First-principles data

| compound | symmetry | case | theory | volume [Å³/atom] | measured |
|---|---|---|---|---|---|
| strontium tungsten nitride (SrWN3) | C2/c | - | r²SCAN | 19.2 | - |
| Ti-Re-Rh compound Ti3ReRh2 | P4/mmm | - | r²SCAN | 14.8 | - |
| radium strontium oxide (RaSrO2) | R-3m | - | r²SCAN | 20.2 | - |
| WC-type zirconium monosulfide | - | - | r2SCAN+rVV10 | 17.8 | ZrS (P4/nmm): volume 19.88 Å³/atom (diffraction) |
| BaMn2O7Si2 | C2/c | - | r2SCAN+U | 13.8 | - |
| GeMn4P | Pnma | - | r²SCAN | 13.9 | - |
| tungsten cobalt boride (W2CoB2) | Immm | - | r2SCAN+rVV10 | 10.1 | volume 10.26 Å³/atom (diffraction) |
| Ti4AlSi7 | I-4m2 | - | r²SCAN | 14.3 | - |
| Ag16Ge7Hg8O32Tc | P2 | - | r²SCAN | 15.2 | - |
| calcium platinum germanide (Ca2Pt6Ge) | C2/m | - | r²SCAN | 18.0 | - |
| ordered In0.5Ga0.5N | I-42d | - | r2SCAN+rVV10 | 13.2 | - |
| Ag8Hg7Sb8Se16W | P1 | - | r2SCAN+rVV10 | 27.1 | - |
| SrPtIn6 | P-6m2 | - | r2SCAN+rVV10 | 27.4 | - |
| O5SiTb2 | P21/c | - | r²SCAN | 12.6 | - |
| FNbO4Zr | P2221 | - | r²SCAN | 13.3 | - |
| ReZn15Sn16Sb16P16 | P1 | - | r2SCAN+rVV10 | 26.4 | - |
| LiP3Si3 | Pbam | - | r²SCAN | 19.6 | - |
| Tb-Pd-Ag compound Tb2PdAg | P4/mmm | - | r²SCAN | 22.6 | - |
| mercury cadmium zinc telluride (Hg2Cd2ZnTe5) | C2 | - | r2SCAN+rVV10 | 33.2 | - |
| Ag8BiBr48Cs16Sc7 | Fm-3m | - | HSEsol | 32.7 | - |
| ErIrPb | P-62m | - | r²SCAN | 21.5 | - |
| Ga12Si36C36PN11 | Cm | - | r²SCAN | 10.7 | - |
| CGe24Ta40 | Imm2 | spin polarization neglected | r²SCAN | 16.4 | - |
| palladium vanadium selenide (PdV2Se6) | C2/m | - | r2SCAN+rVV10 | 20.3 | - |
| barium tantalum oxide (Ba3Ta4O12) | Im-3m | - | HSE06 | 13.8 | - |
| Tb4AgGa12 | Im-3m | - | r²SCAN | 19.0 | - |
| As3Ca2PSi2 | C2 | - | HSE06 | 23.5 | - |
| GeNd5S4 | I4/m | - | r2SCAN+rVV10 | 24.5 | - |
| potassium gold antimonide (K2AuSb) | Cmcm | - | r2SCAN+rVV10 | 33.0 | - |
| LiO7RbSe2 | P-1 | - | r²SCAN | 15.3 | - |
| Hf3HgN | Cmcm | - | r²SCAN | 17.4 | - |
| strontium calcium vanadium oxide (Sr11CaV24O72) | Pm | - | r²SCAN | 12.4 | - |